Simulation summary

According to HSE06@PBE, stephanite (Ag5SbS4) has a theoretical direct band gap of 1.299 eV. When it is measured, the band gap is 1.6 eV (stephanite).
According to DFT (PBEsol), Co (space group Fm-3m) has a density of states within about 0.2 eV of the Fermi energy of 1.167 states/eV per atom, an average electron speed at the Fermi level of 3.763 10⁵ m/s, a spin polarisation of the electronic states near the Fermi level of -73.42 % and a largest local magnetic moment (spin contribution) of 1.734 μB. Experiment gives Co (cubic close-packed (fcc), nanocrystalline, Fm-3m) an ordered moment of 1.8 μB (film, 21.6 nm, for Co, 300 K, SQUID magnetometry).
According to DFT (PBEsol), Ta2NbHf2C5 (space group Imm2) (remark: doubtful: it includes the strain energy of another functional's geometry) has a formation energy per atom of -0.83 eV per atom.
At the DFT (PBE) level, cubic ZrO2 shows an elastic constant C44 of 60.15 GPa, a ν_H of 0.310, a longitudinal wave velocity of the polycrystalline aggregate of 7.817 km/s, a S-wave velocity of the polycrystalline material of 4.104 km/s and a Debye temperature from elastic constants of 611.3 K. Experimentally, it has a C44 of 60 GPa (cubic, single crystal) and a Poisson's ratio of 0.31 (cubic, 298 K). Experimentally, ZrO2 (phase not stated) has a longitudinal speed of sound of 7020 m/s (ceramic, sample density 5.70 g/cm3) and a transverse speed of sound of 3660 m/s (ceramic, sample density 5.70 g/cm3).
According to DFT (PBEsol), CoLa2O4 (space group I4/mmm) (+2.4% equibiaxial strain in (001), other strain components zero) has a density of states within about 0.2 eV of the Fermi energy of 0.455 states/eV per atom, a spin polarisation of the electronic states near the Fermi level of -59.72 %, a largest local magnetic moment (spin contribution) of 1.527 μB, a strain energy of 15.30 meV/atom and a ⟨σ_∥⟩ (tension positive) of 7.590 GPa. As measured, unstrained CoLa2O4 (Cmce) has an ordered moment of 2.9 μB (for Co).
According to HSE06@PBE, W4S3Se5 (space group P3m1) (P3m1 order with 25% unlike pairs) has a theoretical E_gap of 1.02 eV.
At the SevenNet-0 (machine-learned potential) level, L12 Zn3Ti shows a G_VRH of 23.50 GPa, a Hill-averaged Young's modulus of 65.60 GPa, an elastic constant C11 of 139.2 GPa, an elastic constant C12 of 87.57 GPa, an elastic constant C44 of 22.07 GPa and a ν_H of 0.396.
According to DFT-LDA, Ge5C (space group P2/m) (remark: doubtful: it includes the strain energy of another functional's geometry) has a formation energy per atom of 0.41 eV per atom.
At the DFT (PBE) level, Zr2HfGeO8 (space group Pmm2) shows a m_e* of 0.36 m₀.
At the DFT (PBE) level, a 2D sheet of GeAsSe (uniaxially strained in-plane by +2%, normal to a shortest lattice vector) (remark: without LO-TO splitting) shows a highest-frequency Γ mode without LO–TO splitting of 312 1/cm.
According to DFT (PBEsol), Lu2Ni12P7 (space group P-6) (+3% biaxial strain in the (0001) plane) has an average volume per atom of 12.1 Å³ per atom.
According to DFT (PBE), SnHfO4 (space group P21/m) has a Sn-site bond length averaged over the 4 nearest neighbours of 2.085 Å.
According to rSCAN, a 2D sheet of As2Se3 has a theoretical direct band gap of 1.905 eV.
According to optB88-vdW, ZrHfN2 (space group P4/mmm) (remark: without LO-TO splitting) has a highest-frequency Γ mode without LO–TO splitting of 499 1/cm.
According to DFT (PBE), GaIn6PAs6 (space group Imm2) has an a of 4.311 Å, a b lattice parameter of 4.311 Å, a unit-cell edge length c of 42.64 Å, a D_calc of 5.193 g/cm³, an average nearest-neighbor distance of 2.626 Å and a shortest As nearest-neighbour distance of 2.544 Å.
According to DFT (PBEsol), W2ZnCdO8 (space group P2) (shear strain of +1.5% between the [001] and [010] directions) has a strain energy of 0.501 meV/atom and a τ of 0.901 GPa.